Computed values

Ba2MgAl2As4 in C2/m
functional: HSE06 hybrid DFT
calculated min. direct gap: 1.195 eV

ScInN2 in Pmn21
functional: HSEsol
calculated min. direct gap: 2.514 eV

alpha′-Ga2S3 in Cc, no. 9, under biaxial strain of -1.2% in the (001) plane
functional: HSE06 hybrid DFT
calculated min. direct gap: 2.964 eV
measured: unstrained Ga2S3 (Cc): band gap 3.2 eV

InTaO4 in C2/m, -0.75% uniaxial strain along [010]
functional: HSE06 hybrid DFT
calculated min. direct gap: 5.753 eV
ΔE vs. the undeformed cell: 0.590 meV atom⁻¹
σ_uniaxial (tensile > 0): -1.786 GPa

zinc-blende SeZn in F-43m, no. 216, [110], [001] shear strain component = +1.12%
functional: DFT (PBEsol)
calculated min. direct gap: 1.199 eV
measured: unstrained SeZn (zincblende, F-43m): band gap 2.7 eV (298 K)

In3AlP4 in R3m, on the lattice of In3AlAs4
functional: SOGGA
calculated min. direct gap: 0.491 eV
measured: In3AlP4 (alloy, P63mc): band gap 2.05 eV (nanostructure, 300 K, cathodoluminescence)

rhombohedral BiS2Tl in R-3m, no. 166
functional: HSE06 hybrid DFT
calculated min. direct gap: 0.917 eV
measured: band gap 0.4 eV

rhombohedral ordered BiInS0.5Te2.5 in R3m, no. 160
functional: HSE06 hybrid DFT
calculated min. direct gap: 1.118 eV
reciprocal of the direction-averaged inverse hole effective mass: 0.442 m₀

orthorhombic Cu2S3Si in Cmc21, no. 36, ε_[100] = +1%, uniaxial
functional: B3LYP
calculated min. direct gap: 2.931 eV
ΔE vs. the undeformed cell: 0.520 meV atom⁻¹
σ_uniaxial (tensile > 0): 0.882 GPa
measured: unstrained Cu2S3Si (Cc): band gap 2.56 eV (powder)

trigonal AsHSi in P3m1, no. 156
functional: rev-vdW-DF2
calculated min. direct gap: 2.530 eV

Ga4AlSb5 in Imm2
functional: HSE06 hybrid DFT
calculated min. direct gap: 1.007 eV
measured: Al0.2Ga0.8Sb (alloy, F-43m): band gap 0.94 eV (300 K, cast ingot, p-type 8.6e17 to 2.8e18 cm-3, optical)

orthorhombic ordered Cd0.5Hg0.5S in Pmc21, no. 26
functional: AM05
calculated min. direct gap: 0.345 eV

cubic AuCaSbSr in F-43m, no. 216
functional: GW (G₀W₀@PBE)
calculated min. direct gap: 1.022 eV

wurtzite BeO in P63mc, no. 186, ε_[1-100] = +2%, uniaxial
functional: DFT-LDA
calculated min. direct gap: 7.491 eV
measured: unstrained BeO (P63mc): band gap 10.6 eV

trigonal CsHNaP in P3m1, no. 156, under 2 GPa pressure
functional: HSE06 hybrid DFT
calculated min. direct gap: 2.351 eV

rutile HfO2, +2% equibiaxial strain in (001), other strain components zero
functional: HSE06 hybrid DFT
calculated min. direct gap: 5.469 eV
measured: unstrained HfO2 (monoclinic, P21/c): smallest direct gap 5.61 eV (powder, 300 K, diffuse reflectance)